Q: What does r²SCAN give for MgAl2S4 (Pnma)?
A: The mass density is 2.55 g/cc, the E_hull (compound itself excluded from the hull) is -31 meV atom⁻¹ and the E_coh is 4.36 eV per atom.

Task: estimate the HSE06 result for Cu1 Ga1 S1 Te1 (Cc, monoclinic).
Answer: atomic volume 22.9 A^3/atom

Task: estimate the r2SCAN+rVV10 result for the antifluorite Na₂S (111) surface.
Answer: surface formation energy 0.36 J/m2

Task: estimate the derived from r2SCAN and from the RPA on formation and cohesion (on r2SCAN's orbitals) result for Cu1 Ga1 O3 S1 Sr2 (P4/nmm, tetragonal).
Answer: RPA correction to the DFT formation energy -0.049 eV per atom

Q: What does HSE06, with r2SCAN's spin-orbit correction give for Ag1 Al1 Cd2 S4 (I-42m, tetragonal)?
A: The theoretical band-gap energy (E_g) in the PV cell is 2.50 eV.

Q: What does r2SCAN+DMFT at 600 K, paramagnetic give for Th2S3-type Ti₂O₃?
A: The largest instantaneous local magnetic moment along one axis from DMFT is 1.32 Bohr magnetons and the largest long-lived local moment along one axis in paramagnetic DMFT is 0.06 Bohr magnetons.

Q: What does r²SCAN give for LiLaAlGe2 (I-4m2)?
A: The formation energy per atom is -0.65 eV per atom.

Task: estimate the r²SCAN result for Co1 O6 Ru1 Sr2 (C2/m, monoclinic).
Answer: incompressibility 162 GPa

Q: What does r²SCAN give for tau-Ni₂₃B₆?
A: The magnetic moment is 0.00 Bohr magnetons per atom.

Q: What does r²SCAN give for Li5 S8 Ti3 (R-3m, rhombohedral)?
A: The formation energy per atom is -1.56 eV per atom.

Q: What does r²SCAN give for Mg1 N3 Ta2 (P6₃/mcm, hexagonal)?
A: The formation energy per atom is -1.40 eV per atom.

Q: What does HSE06 give for CsK2Sb (Fm-3m)?
A: The theoretical E_g (direct) is 1.77 eV and the theoretical energy gap including spin-orbit interaction is 1.59 eV.
When CsK2Sb (Fm-3m) is measured, the band gap is 1.0 eV (cubic, AlCu2Mn type, p-type) and the band gap is 1.0 eV.

Q: What does r2SCAN+DMFT at 600 K give for N1 Ti2 Zn1 (Cmcm, orthorhombic)?
A: The magnetic-ion share of the DMFT DOS at the gap edge where that share is smaller (0 if gapless or if a wide band sets the gap) is 0.00 %.

Task: estimate the the RPA on the volume (on r2SCAN's orbitals) result for B1 Ni2 (I4/mcm, tetragonal).
Answer: RPA equilibrium volume 8.81 A^3/atom
When B1 Ni2 (I4/mcm) is measured, the volume is 8.82 Å³/atom (diffraction).

Q: What does the RPA on the bulk modulus (on r2SCAN's orbitals) give for AlSiCN (P3m1)?
A: The bulk modulus in the random-phase approximation is 212.2 GPa.

Task: estimate the r2SCAN+U result for Ba1 F4 Mn1 (Cmc2₁, orthorhombic).
Answer: atomic volume 15.9 A^3/atom
Measurements on it find a volume of 16.13 Å³/atom (296 K, diffraction).